Calculated properties

Compound & Space group & System & lab value & Functional & Result \\
\hline
CuMn2PN4 & I-42m & - & - & DFT-r2SCAN & volume 10.8 Å³ per atom \\
Li5Fe3O8 & F222 & gap: HSE06, wavelength: 589, thickness: 500 & - & r2SCAN+U with independent particles and HSE06's gap & spread of the onset of absorption between polarisations 0.14 eV; absorption coefficient at 589 nm 3.03 per μm; limiting solar efficiency of a film 500 nm thick 20.7 %; electronic permittivity by independent particles 5.84 \\
KSe$_{6}$Th$_{2}$ & Immm, orthorhombic & - & - & DFT-r2SCAN & net moment 0.00 μB per atom \\
Na$_{2}$O$_{12}$W$_{3}$Zn$_{2}$ & P1, triclinic & - & - & DFT-r2SCAN & volume 15.0 Å³ per atom \\
Ti3Te2S2Cl4 & P2/m & - & - & HSEsol & theoretical band gap 0.23 eV \\
CuBS2 & Pna21 & - & CuBS2 (I-42d): optical gap 3.61 eV (at an unstated temperature, by diffuse reflectance, on a powder) & DFT-HSE06 & theoretical least direct gap 3.50 eV \\
Cl$_{2}$F$_{5}$K$_{3}$Ni$_{2}$ & I4/mmm, tetragonal & - & - & r2SCAN+U & energy of formation -2.42 eV per atom \\
Cr$_{2}$Cu$_{2}$Se$_{8}$Ti$_{3}$ & P-3m1, trigonal & - & - & r2SCAN+rVV10 & density 5.67 g/cm³; energy above competing phases 93 meV/atom; cohesive energy 4.39 eV/atom; states at Fermi level 0.35 per eV per atom \\
BaI$_{6}$KLa & Fdd2, orthorhombic & - & - & DFT-r2SCAN & density 3.62 g/cm³; cohesive energy 3.42 eV/atom \\
Ca3CdPb2 & Cmmm & no spin & - & DFT-r2SCAN & density 6.16 g/cm³; cohesive energy 2.75 eV/atom; states at Fermi level 0.37 per eV per atom \\
BiFeTa & F-43m, cubic & no spin & - & r2SCAN+rVV10 & density 13.60 g/cm³; cohesive energy 5.03 eV/atom \\
CoF$_{2}$ & I-42d, tetragonal & - & CoF2 (P42/mnm): density 4.43 g/cm³ & r2SCAN+U & density 2.39 g/cm³; energy above competing phases 251 meV/atom \\